First-principles data

1. fergusonite LuNbO4(010) surface [No. 15], 5.4 Å film: HISS+SOC ionisation energy 8.9 eV
2. CdTe [Pbca], (100) surface, 7.8 Å film: r2SCAN+rVV10 surface formation energy 0.2 J m-2
3. trigonal Ba3 Ca1 Ir2 O9 [No. 164]: MS-PBEl electronic density of states near the Fermi level (within about 0.4 eV) 0.363 states/eV per atom, spin polarization near the Fermi level -10.61 %, maximum atom-resolved spin moment 1.117 Bohr magnetons
4. monoclinic In6 Mg6 Sr1 [No. 12], neutral Mg vacancy (site 3 of 3), 26-atom cell: DFT-PBEsol electronic density of states near the Fermi level (within about 0.4 eV) 0.431 states/eV per atom
5. monoclinic Cd4 Mg2 S2 Se3 Te1 [No. 5]: PET-OMat-S (machine-learned potential) highest Gamma-point phonon wavenumber of the calculated cell 241.4 1/cm, ΔH_mix relative to MgCd2SSe2 (Immm) and MgCd2STe2 (Immm) 5.037 meV atom⁻¹
6. HfB [Cmcm], (001) surface, 8.0 Å film: optB86b-vdW (remark: doubtful: it includes the strain energy of another functional's geometry) surface formation energy 3.0 J m-2
7. rhombohedral Gd7 I12 Ru1 [No. 148], Br incorporated on the I sublattice (site 2 of 2), 4.17% Br: DFT (r2SCAN) calculated largest spacing between adjacent energy levels near the Fermi level 0.207 eV, calculated occupied-unoccupied gap 0.152 eV
8. Mg2PbS3 [P-3m1], (11-20) surface, 3.8 Å film: HISS calculated Eg^dir 3.861 eV
9. rhombohedral As2 In5 N3(11-20) surface [No. 166], 5.2 Å film: DFT (r2SCAN) ionisation energy 4.1 eV
10. orthorhombic Y1 Zn6 Zr5 [No. 71], neutral Zn vacancy (next to 1 Y, 6 Zn and 7 Zr), 24-atom cell, from the pure elements: DFT (r2SCAN) E_form 1.9 eV
11. rhombohedral Ag3 As1 O4 [No. 161]: DFT-PBEsol median of the optical transition energies 4.654 eV
12. tetragonal Ag2 Cu1 Se4 Sn1(100) surface [No. 121], 8.5 Å film: DFT (r2SCAN) workfunction 5.2 eV
13. monoclinic Ba1 In1 Pd1(001) surface [No. 12], 5.7 Å film: hybrid DFT (HSE06) (remark: doubtful) electronic density of states near the Fermi level (within about 0.2 eV) 0.578 states/eV per atom
14. trigonal Bi2 O6 Sr1 [No. 162], Hf incorporated on the Bi sublattice, 1 in 6: DD-r2SCANH calculated occupied-unoccupied gap 0.000 eV, total spin magnetic moment of the cell 1 Bohr magnetons, maximum atom-resolved spin moment 0.167 Bohr magnetons
15. orthorhombic Ir5 Mg1 Sc6 [No. 71]: vdW-DF2 (remark: doubtful: it includes the strain energy of another functional's geometry) ΔEf -1.0 eV atom⁻¹
16. cubic Al2 Cr1 Ir1(110) surface [No. 225], 6.4 Å film: DFT-PBEsol mean NN distance 2.554 Å, slab thickness between the outermost nuclei 4.467 Å, shortest interatomic contact 2.501 Å
17. triclinic Br2 Cl1 In1 [No. 1], Se incorporated on the Cl sublattice (site 2 of 2), 1 in 8: MACE-MPA-0+D3(BJ) (machine-learned potential) energy of substitution 2.1 eV
18. monoclinic Se1 Sn1 [No. 9]: r2SCAN+rVV10 calculated density 6.032 g/cc, mean NN distance 2.731 Å, avg. distance from Se to its 3 NNs 2.779 Å [expt.: Se1 Sn1 (Pnma): density = 6.18 g/cm³ (theoretical (fully dense) density)]
19. hexagonal Ni3 Sn1(10-10) surface [No. 194], 9.1 Å film: DFT (r2SCAN) calculated electronic band gap 0.0 eV [expt.: bulk Ni3 Sn1 (P63/mmc): band gap = 0 eV (metallic, no gap)]
20. Rh2 V1, slab model of the (100) surface, about 10 Å thick, with Ni for the outermost Rh: DFT-PBEsol electronic density of states near the Fermi level (within about 0.2 eV) 1.150 states/eV per atom
21. trigonal Co2 Ge2 Ni1 Pd1 [No. 156], Pt incorporated on the Ni sublattice, 1 in 6: optB88-vdW (remark: doubtful: it includes the strain energy of another functional's geometry) energy of substitution 0.2 eV
22. Fe3Al2 [Fdd2], (100) surface, 6.4 Å film: HISS (remark: doubtful: it includes the strain energy of another functional's geometry) surface formation energy 1.7 J m-2
23. tetragonal Si1 Zr2 [No. 140], Sn incorporated on the Zr sublattice, 1 in 16: DFT (r2SCAN) electronic density of states near the Fermi level (within about 0.4 eV) 0.525 states/eV per atom
24. monoclinic Al2 N6 Sc3 Y1 [No. 8]: hybrid DFT (HSE06) compression modulus 211 GPa
25. La3Sn4Bi [I4/mcm], neutral Bi vacancy, 32-atom cell: HSE03 electronic density of states near the Fermi level (within about 0.4 eV) 0.506 states/eV per atom
26. tetragonal F1 O1 Pu1 [No. 129]: PBEsol+SOC (remark: doubtful) electronic density of states near the Fermi level (within about 0.2 eV) 1.548 states/eV per atom
27. cubic Ga1 Mn1 Ru1 Ta1(110) surface [No. 216], 8.5 Å film: DFT (r2SCAN) electronic density of states near the Fermi level (within about 0.2 eV) 0.402 states/eV per atom, spin polarization near the Fermi level -33.73 %, maximum atom-resolved spin moment 3.669 Bohr magnetons
28. epsilon-Fe, substitutional Cr atom, 1 in 36: DFT-PBEsol (remark: doubtful: the cells may be in different spin or electronic states, so their differences needn't come from the stated change) total spin magnetic moment of the cell 0.137 Bohr magnetons
29. PdGaF6 [P-1], (010) surface, 11.2 Å film: MS-PBEl electronic density of states near the Fermi level (within about 0.2 eV) 0.464 states/eV per atom
30. La2Ni4AgSi3 [P-4m2], neutral Ni-on-La antisite, 30-atom cell: hybrid DFT (HSE06) electronic density of states near the Fermi level (within about 0.4 eV) 0.423 states/eV per atom
31. triclinic As3 Bi2 La8 Sb1 Te2 [No. 2]: DFT-PBEsol electronic density of states near the Fermi level (within about 0.4 eV) 0.328 states/eV per atom, ΔH_mix relative to La4BiAs2Te (P-1) and La4BiSb2Te (P-1) 16.04 meV atom⁻¹
32. tetragonal Pd1 Se1 [No. 131]: DFT-PBEsol electronic density of states near the Fermi level (within about 0.2 eV) 0.353 states/eV per atom, average Fermi velocity 2.448 10⁵ m/s